r2SCAN+rVV10 run on Li2TeS3 (space group P21/c, No. 14) finished: cell volume per atom = 20 Å3/atom
r²SCAN run on Mn2CoAl (space group F-43m, No. 216) finished: cell volume per atom = 12 Å3/atom
r2SCAN+rVV10 run on Sc3MgIn (space group Cmcm, No. 63) finished: cell volume per atom = 23 Å3/atom
r²SCAN run on CrGe15Te8Se8 (space group P1) finished: cell volume per atom = 26 Å3/atom
r²SCAN run on Zr3TaC4 (space group Pm-3m, No. 221) finished: cell volume per atom = 12 Å3/atom
r2SCAN+rVV10 run on Ag3SnTe3 (space group P21/c) finished: cell volume per atom = 31 Å3/atom
r2SCAN+rVV10 run on PbPd3P16F48 (space group I-4m2, No. 119) finished: cell volume per atom = 18 Å3/atom
r2SCAN0 run on Na6Mo10O33 (space group P-1) finished: cell volume per atom = 14 Å3/atom; vs observed: volume = 13.54 Å³/atom (diffraction)
r²SCAN run on Ti4CN2 (space group Cmcm, No. 63) finished: cell volume per atom = 11 Å3/atom
r²SCAN run on Sc16Al47Si (space group I4/mmm, No. 139) finished: cell volume per atom = 17 Å3/atom
r2SCANh run on wurtz-stannite Cu2MgSiSe4 finished: cell volume per atom = 22 Å3/atom; vs observed: volume = 21.98 Å³/atom (293 K, diffraction)
r²SCAN run on Sc2NbNi9 (space group P63/mmc, No. 194) finished: cell volume per atom = 12 Å3/atom
r²SCAN run on Li4ZnSi (space group P-3m1, No. 164) finished: cell volume per atom = 14 Å3/atom
r²SCAN run on SrMgPt (space group Pnma) finished: cell volume per atom = 24 Å3/atom
r2SCAN+rVV10 run on InSi3Bi (space group P21/m, No. 11) finished: cell volume per atom = 22 Å3/atom
r2SCAN+U run on Mg4VO5 (space group C2/m, No. 12) finished: cell volume per atom = 9 Å3/atom
r2SCAN+rVV10 run on Cs3PdBr5 (space group P4/mbm) finished: cell volume per atom = 39 Å3/atom
r²SCAN run on Na3PtIn3O8 (space group C2/m, No. 12) finished: cell volume per atom = 13 Å3/atom
r²SCAN run on Au2SnO3 (space group P212121, No. 19) finished: cell volume per atom = 16 Å3/atom
HSE06 run on Cu2HgSnS4 (space group I-42m, No. 121) finished: cell volume per atom = 22 Å3/atom
r²SCAN run on Ta4Co5 (space group I4/mmm, No. 139) finished: cell volume per atom = 14 Å3/atom
r2SCAN+U run on Li2V12O29 (space group C2/m, No. 12) finished: cell volume per atom = 12 Å3/atom
r2SCAN+rVV10 run on calcite-type scandium borate finished: cell volume per atom = 10 Å3/atom; vs observed: volume = 9.93 Å³/atom (diffraction)
r2SCAN+rVV10 run on SiO2 (space group C2/m) finished: cell volume per atom = 19 Å3/atom; vs observed: volume = 18.43 Å³/atom (298 K, diffraction)
r2SCAN+rVV10 run on In3AsSe6 (space group P-1, No. 2) finished: cell volume per atom = 27 Å3/atom
r²SCAN run on Na2ZrO3 (space group C2/c) finished: cell volume per atom = 12 Å3/atom
r²SCAN run on Y3Ni4As4 (space group Immm) finished: cell volume per atom = 17 Å3/atom
r²SCAN run on Y2PdGe (space group P21/m) finished: cell volume per atom = 23 Å3/atom
r²SCAN run on Sr3PaO6 (space group P21/c, No. 14) finished: cell volume per atom = 17 Å3/atom
HSE06 run on Sr2PdO3 (space group Immm, No. 71) finished: cell volume per atom = 15 Å3/atom; vs observed: volume = 15.10 Å³/atom (diffraction)
OFR2 run on VPt5 (space group Cmmm, No. 65) finished: cell volume per atom = 15 Å3/atom
r²SCAN run on Sr4SiN4 (space group P-1, No. 2) finished: cell volume per atom = 17 Å3/atom